DFT results

PBEsol gives Ca substituting for La in rock-salt LaSb [Fm-3m] (1 in 16) a unit-cell parameter a of 6.447 Å, a doped-site bond distance d_avg, averaged over the 6 nearest neighbours of 3.227 Å and a relative change in volume per atom of -0.202 %.
PBE+D3(BJ) predicts that P_{Se} (site 4 of 5) in Zr2Sn2S3Se5 [P1] (1 in 10) has a unit-cell parameter a of 3.704 Å, a unit cell dimension b of 6.470 Å, a cell length c of 12.41 Å, a doped-site bond distance d_avg, averaged over the 3 nearest neighbours of 2.598 Å and a relative change in volume per atom of -1.716 %.
r²SCAN predicts that Hf6C5 [C2/m] has a unit-cell parameter a of 5.682 Å, a unit cell dimension b of 9.822 Å and a cell length c of 5.683 Å.
PBEsol gives ZnO [P42/mnm] a unit-cell parameter a of 5.518 Å and a cell length c of 3.243 Å.
r²SCAN predicts that CO2 [P3121] has a unit-cell parameter a of 4.019 Å and a cell length c of 4.579 Å.
PBEsol predicts that TiMoN2 [P-3m1] has a unit-cell parameter a of 2.833 Å and a cell length c of 5.531 Å.
PBEsol predicts that Mn_{Au} in bcc Au (1 in 32) has a unit-cell parameter a of 3.231 Å, a doped-site bond distance d_avg, averaged over the 8 nearest neighbours of 2.725 Å and a relative change in volume per atom of -0.997 %.
r²SCAN predicts that S_{N} in TaNbN2 [P-6m2] (1 in 24) has a unit-cell parameter a of 2.976 Å, a cell length c of 5.655 Å, a doped-site bond distance d_avg, averaged over the 6 nearest neighbours of 2.349 Å and a relative change in volume per atom of 2.053 %.
r²SCAN gives Te_{Cl} in CaCl2 [Fm-3m] (1 in 32) a unit-cell parameter a of 6.746 Å, a doped-site bond distance d_avg, averaged over the 4 nearest neighbours of 3.151 Å and a relative change in volume per atom of 1.974 %.
r²SCAN predicts that Cl_{O} in CsO [Immm] (1 in 16) has a unit-cell parameter a of 4.282 Å, a unit cell dimension b of 6.773 Å, a cell length c of 7.761 Å, an average nearest-neighbor distance at the doped site of 3.143 Å and a relative change in volume per atom of 6.437 %.
PBE gives Y2Cl3 [C2/m] a unit-cell parameter a of 15.93 Å, a unit cell dimension b of 3.850 Å, a cell length c of 10.40 Å, a ρ_calc of 3.426 g/cm3, an average distance from each atom to its closest neighbor of 2.743 Å and a conventional unit-cell parameter β of 120.3 degrees. When Y2Cl3 (C2/m) is measured, a = 15.144, b = 3.825, c = 10.077 Å (powder, Guinier X-ray diffraction, on the paper's own axes).
r²SCAN gives ScInN2 [R-3m] a unit-cell parameter a of 3.258 Å and a cell length c of 15.66 Å.
r²SCAN gives Mn2Fe4CoNi [P4mm] a unit-cell parameter a of 2.836 Å, a cell length c of 6.001 Å, a ρ_calc of 7.758 g/cm3, an average distance from each atom to its closest neighbor of 2.469 Å, an average distance from Co to its 8 nearest neighbors of 2.478 Å and an average distance from Ni to its 8 nearest neighbors of 2.478 Å.
r²SCAN gives Sb_{Si} (site 7 of 11) in SnSi11 [P3m1] (1 in 44) a unit-cell parameter a of 3.930 Å, a cell length c of 19.20 Å, a doped-site bond distance d_avg, averaged over the 4 nearest neighbours of 2.578 Å and a relative change in volume per atom of 0.979 %.
PBE predicts that TiTaSi4 [C2] has a unit-cell parameter a of 3.556 Å, a unit cell dimension b of 13.80 Å and a cell length c of 3.589 Å.
PBEsol gives Sc3RuC4 [Immm] a unit-cell parameter a of 3.283 Å, a unit cell dimension b of 4.465 Å, a cell length c of 12.27 Å, a ρ_calc of 5.246 g/cm3, an average distance from each atom to its closest neighbor of 1.871 Å and a minimum distance between any two atoms of 1.429 Å. In experiments on it, a = 3.311, b = 4.489, c = 12.385 Å (293 K, diffraction, on the paper's own axes).
r²SCAN predicts that Ge_{Al} in In2AlN3 [P3m1] (1 in 4) has a unit-cell parameter a of 3.399 Å, a cell length c of 8.416 Å, a doped-site bond distance d_avg, averaged over the 4 nearest neighbours of 2.008 Å and a relative change in volume per atom of 1.441 %.
PBEsol gives Li_{Au} in LaAuSn [P63mc] (under +1.2% of biaxial strain in the (0001) plane, 16.7% Li) a unit-cell parameter a of 4.810 Å, a cell length c of 7.629 Å, a doped-site bond distance d_avg, averaged over the 7 nearest neighbours of 3.046 Å and a relative change in volume per atom of -0.045 %.
rVV10 gives α-MoCl3 [C2/m] a unit-cell parameter a of 6.147 Å, a unit cell dimension b of 9.855 Å and a cell length c of 6.303 Å. Experiment gives it a = 6.112, b = 9.782, c = 6.315 Å (300 K, powder X-ray diffraction, on the paper's own axes).
PBE predicts that wurtzite InN [P63mc] has a unit-cell parameter a of 3.580 Å, a cell length c of 5.789 Å, a ρ_calc of 6.657 g/cm3, an average distance from each atom to its closest neighbor of 2.183 Å and an average distance from In to its 4 nearest neighbors of 2.185 Å. As measured, it has a = 3.54, c = 5.705 Å (hexagonal) and a density of 6.88 g/cm³ (wurtzite, 300 K).
PBEsol gives HfZrTi2O8 [Pm] a unit-cell parameter a of 6.124 Å, a unit cell dimension b of 3.850 Å and a cell length c of 9.338 Å.
PBE predicts that ferroelectric orthorhombic ZrO2 has a unit-cell parameter a of 5.309 Å, a unit cell dimension b of 5.085 Å, a cell length c of 5.114 Å, a ρ_calc of 5.928 g/cm3, an average distance from each atom to its closest neighbor of 2.070 Å and a minimum distance between any two atoms of 2.040 Å. Measurements on it find a = 5.26, b = 5.068, c = 5.077 Å (diffraction, on the paper's own axes). Measurements on ZrO2 (monoclinic, P21/c) find a density of 5.83 g/cm³ (theoretical (fully dense)).
PBEsol predicts that In_{Ga} (site 1 of 3) in Ga7P4As3 [R3] (1 in 14) has a unit-cell parameter a of 10.40 Å, a cell length c of 9.630 Å, a doped-site bond distance d_avg, averaged over the 4 nearest neighbours of 2.548 Å and a relative change in volume per atom of 1.661 %.
PBE+D3(BJ) predicts that Sb2STe2 [R3m] has a unit-cell parameter a of 4.143 Å and a cell length c of 28.71 Å.